Calculated properties

According to PBE, 2H-ZnS (-2% (0001) biaxial strain) has a static k value of 8.9. As measured, unstrained ZnS (F-43m) has a static permittivity of 8.9 (300 K, oscillator fit to infrared reflectivity).
According to PET-MAD-S 1.6+D3(BJ) (machine-learned potential), ordered ZrS1.75Se0.25 [P3m1] has a cell volume per atom of 23.1 A^3/atom.
According to PBE, ordered Sn0.375Si0.125Ge0.5 [P3m1] (+3% strain along the [0001] axis, no transverse cell relaxation) has a DOS within ~0.2 eV of EF of 0.203 states/eV per atom, an energy difference ΔE with respect to the unstrained lattice of 7.275 meV per atom and a σ (uniaxial, tension positive) of 2.907 GPa.
According to r²SCAN, WNbIrPt [Pmm2] has a theoretical density of 17.73 g cm⁻³, an average nearest-neighbor distance of 2.764 Å, an a of 2.785 Å, a unit cell dimension b of 4.551 Å, a lattice parameter c of 4.906 Å and an average distance from the Nb site to its 12 nearest neighbors of 2.803 Å.
According to MACE-MPA-0 (machine-learned potential), PdNi5Sn2 [Pmm2] (shear strain of +2.25% between the [100] and [010] directions) has an energy difference ΔE with respect to the unstrained lattice of 1.290 meV per atom and a shear stress σs of 1.354 GPa.
At the HSEsol level, Ca2ZrTiO6 [P4/mmm] shows a computed band gap Eg of 3.11 eV.
According to MACE-MPA-0 (machine-learned potential), MoP2 [C2/m] (+1% [010] uniaxial strain) has a cell volume per atom of 14.9 A^3/atom.
At the PBE+D3(BJ) level, trigonal Se [P3221] (-3.6% biaxial strain in the (0001) plane, other dimensions held) shows an average in-plane normal stress (+ tensile, − compressive) of -2.264 GPa.
At the PBE level, tetragonal WO3 [P4/nmm] (-2% (110) biaxial strain) (remark: doubtful) shows a shortest center-to-vertex distance in the W coordination polyhedron of 1.754 Å.
At the PBE level, SnSiO4 [C2] shows a ΔEf of -2.04 eV atom⁻¹.
At the PBE level, Ga5C3N [P63mc] (same cell size and shape as Al5C3N) shows a CBM effective mass of 0.28 m₀.
According to AM05, Ta4AlSiC2 [Pm] (at 20 GPa) has a DOS within ~0.2 eV of EF of 0.328 states/eV per atom.
According to PET-OMat-S (machine-learned potential), Fe5CoNi4 [C2/m] (+2.25% shear strain between [010] and [001]) has an energy difference ΔE with respect to the unstrained lattice of 2.070 meV per atom and a shear stress σs of 2.636 GPa.
At the Tersoff (force field) level, ordered Si0.5Ge0.5 [R3m] (ε_biax = +2.4% in the (0001) plane, all other strains zero) shows an energy difference ΔE with respect to the unstrained lattice of 15.82 meV per atom and an average in-plane normal stress (+ tensile, − compressive) of 4.718 GPa.
At the MACE-MPA-0 (machine-learned potential) level, Cu2CdSnO4 [P-3m1] shows a Voigt–Reuss–Hill shear modulus of 25.06 GPa, an aggregate Young's modulus Y (VRH) of 69.35 GPa, an elastic stiffness c11 of 130.3 GPa, an elastic stiffness c12 of 58.37 GPa, an elastic stiffness c13 of 83.04 GPa and an elastic stiffness c33 of 235.2 GPa.
At the r²SCAN level, CoPtNi2Si4 [Pm] shows a DOS within ~0.2 eV of EF of 0.249 states/eV per atom.